Simulation summary

Crystal, Symmetry, Functional, Remark, Result, observed
M-type LuTaO4, C2/c, DFT-HSE06, -, high-frequency dielectric constant 4.16; refractive index 2.04; double refraction 0.112; sub-bandgap reflectance 0.117; electronic contribution to the polarizability 8.70 Å³ per formula unit, "LuTaO4 (M'-type fergusonite, P2/a, P2/c): electronic permittivity = 4.18 (ceramic, 300 K, infrared reflectivity fit)"
DyAsTe, Pnma, DFT-r2SCAN, -, high-frequency dielectric constant 18.2; ionic dielectric constant 6.58; refractive index 4.27; double refraction 0.597; sub-bandgap reflectance 0.385; electronic contribution to the polarizability 15.4 Å³ per formula unit, -
β-Sr2VO4, -, DFT-HSE06, -, high-frequency dielectric constant 3.64; refractive index 1.91; double refraction 0.028; sub-bandgap reflectance 0.097; electronic contribution to the polarizability 11.5 Å³ per formula unit, "Sr2VO4 (I4/mmm): electronic permittivity = 5.83 (polycrystal, 280 K, Lorentz fit to infrared reflectivity)"
NH4Ni(HCO2)Cl2, C2/c, r2SCAN+U+rVV10 and HSE06, -, high-frequency dielectric constant 2.77; ionic dielectric constant 2.65; refractive index 1.66; double refraction 0.170; sub-bandgap reflectance 0.062; electronic contribution to the polarizability 12.0 Å³ per formula unit, -
Nd2MgRuO6, P21/c, DFT-HSE06, -, high-frequency dielectric constant 4.75; refractive index 2.18; double refraction 0.024; sub-bandgap reflectance 0.138; electronic contribution to the polarizability 16.0 Å³ per formula unit, -
BaNd2CoS5, I4/mcm, DFT-HSE06, -, high-frequency dielectric constant 6.45; refractive index 2.54; double refraction 0.025; sub-bandgap reflectance 0.189; electronic contribution to the polarizability 32.3 Å³ per formula unit, -
Ag4RhF7, F-43m, DFT-r2SCAN, has imaginary modes, high-frequency dielectric constant 3.47; refractive index 1.86; double refraction 0.000; sub-bandgap reflectance 0.091; electronic contribution to the polarizability 23.8 Å³ per formula unit; maximum polar-mode LO frequency ωLO 546 cm^-1, -
KPb2Br5, I4/mcm, DFT-HSE06, -, high-frequency dielectric constant 4.52; refractive index 2.13; double refraction 0.238; sub-bandgap reflectance 0.130; electronic contribution to the polarizability 31.8 Å³ per formula unit, "KPb2Br5 (monoclinic, P21/c): refractive index = 2.191 (at 630 nm, middle principal value)"
Ca5AgO6, C2/m, r2SCAN and HSE06, -, high-frequency dielectric constant 4.56; ionic dielectric constant 10.1; refractive index 2.13; double refraction 0.406; sub-bandgap reflectance 0.131; electronic contribution to the polarizability 21.2 Å³ per formula unit, -
Ca2NF, Fd-3m, DFT-HSE06, -, high-frequency dielectric constant 3.77; refractive index 1.94; double refraction 0.000; sub-bandgap reflectance 0.102; electronic contribution to the polarizability 7.01 Å³ per formula unit, -
CaZn(SO4)2, C2/m, DFT-r2SCAN, has imaginary modes, high-frequency dielectric constant 2.67; refractive index 1.63; double refraction 0.015; sub-bandgap reflectance 0.058; electronic contribution to the polarizability 12.6 Å³ per formula unit; maximum polar-mode LO frequency ωLO 1269 cm^-1, -
anti-Ruddlesden-Popper Ba4Bi2O, -, r2SCAN and r2SCAN+rVV10, has imaginary modes, high-frequency dielectric constant 8.93; refractive index 2.99; double refraction 0.158; sub-bandgap reflectance 0.249; electronic contribution to the polarizability 44.7 Å³ per formula unit; maximum polar-mode LO frequency ωLO 244 cm^-1, -
K2Ni3S4, Fddd, DFT-HSE06, -, high-frequency dielectric constant 5.17; refractive index 2.27; double refraction 0.410; sub-bandgap reflectance 0.151; electronic contribution to the polarizability 26.1 Å³ per formula unit, -
Ga3AsTe2Se, Cm, r2SCAN and r2SCAN+rVV10, -, high-frequency dielectric constant 9.51; ionic dielectric constant 2.94; refractive index 3.08; double refraction 0.091; sub-bandgap reflectance 0.260; electronic contribution to the polarizability 33.5 Å³ per formula unit, -
YInGeS4, P21, DFT-HSE06, -, high-frequency dielectric constant 6.21; refractive index 2.49; double refraction 0.140; sub-bandgap reflectance 0.183; electronic contribution to the polarizability 25.9 Å³ per formula unit, -
La3PSe6, Cmc21, r2SCAN and r2SCAN+rVV10, -, high-frequency dielectric constant 6.87; ionic dielectric constant 6.58; refractive index 2.62; double refraction 0.052; sub-bandgap reflectance 0.201; electronic contribution to the polarizability 47.7 Å³ per formula unit, -